Calculated properties

BaCaAg2As2 (space group P-3m1) by revPBE0+SOC → calculated energy gap 1.04 eV
VW (space group P21/m) by LDA → calculated energy gap 0.00 eV
LiAlTe2O8 (space group C2/m) by HSE06 → calculated energy gap 3.28 eV
MgHgZn2Te4 (space group P3m1), -3% (0001) biaxial strain, out-of-plane dimension fixed by PBEsol → calculated energy gap 0.55 eV
epsilon-iron monosilicide (space group P213) by PBEsol+SOC (remark: doubtful: the gap is so narrow that the bands may be crossed or inverted) → calculated energy gap 0.11 eV; vs lab value: band gap = 0.05 eV (B20 (ε))
Cs2KRbAu2P2 (space group Pm) by HSE06 → calculated energy gap 1.41 eV
YAuZnAl2 (space group I4mm) by M11-L → calculated energy gap 0.00 eV
BeCd2O3 (space group Imm2), (001) biaxial strain, ε = -1.6% by HSE06 → calculated energy gap 1.95 eV
NaLiCdO2 (space group C2/m), (001) biaxial strain, ε = +1.5% by HSEsol → calculated energy gap 2.41 eV
dicalcium silicate (space group C2/c) by HSE06 → calculated energy gap 6.36 eV
hexagonal gallium telluride (space group P63/mmc) by LDA → calculated energy gap 0.15 eV; vs lab value: GaTe (P63/mmc): smallest direct gap = 1.45 eV (film, optical transmission)
Ca2SCl2 (space group P-3m1) by vdW-DF3-opt2 → calculated energy gap 3.53 eV
rock salt calcium selenide (space group Fm-3m) by PBE0@PBE → calculated energy gap 3.74 eV; vs lab value: band gap = 3.85 eV (NaCl type, single crystal, 2 K, indirect, X conduction band to Γ valence band)
wurtzite zinc sulphide, uniaxial strain ε = +1.2% along [11-20] by HSE06 → calculated energy gap 3.26 eV; vs lab value: unstrained ZnS (2H, P63mc): band gap = 3.91 eV (2 K, gap at Gamma)
CsKBe2Br6 (space group Cm), +1.5% (100) biaxial strain, out-of-plane dimension fixed by MN12-SX → calculated energy gap 4.67 eV
V5Fe (space group P4/mmm) by PBEsol → calculated energy gap 0.00 eV
La2Y2O (space group P4/mmm) by r2SCAN+D3(BJ) → calculated energy gap 0.00 eV
BaHfPb2O6 (space group P4mm) by HSE06 → calculated energy gap 1.46 eV
AgHg2AlS4 (space group I-42m) by LDA → calculated energy gap 0.36 eV
YAl3O6 (space group R3), uniaxial strain ε = +0.75% along [0001] by HSE06 → calculated energy gap 6.98 eV
TiMoS4 (space group R3m), uniaxial strain ε = -2.4% along [1-100] by HSE06+D3(BJ) → calculated energy gap 0.00 eV
Co2MnNiB2 (space group Fmm2), +0.75% shear strain between [001] and [100] by HSE06 → calculated energy gap 0.00 eV
zinc blende cadmium selenide (space group F-43m), (111) biaxial strain, ε = +3% by PBE0 → calculated energy gap 1.66 eV; vs lab value: unstrained CdSe (sphalerite, F-43m): band gap = 1.7 eV (300 K, direct)
cubic boron arsenide (space group F-43m), uniaxial strain ε = +1.5% along [001] by HSE06 → calculated energy gap 1.69 eV; vs lab value: unstrained BAs (zincblende, F-43m): band gap = 1.83 eV (single crystal, UV-Vis transmission)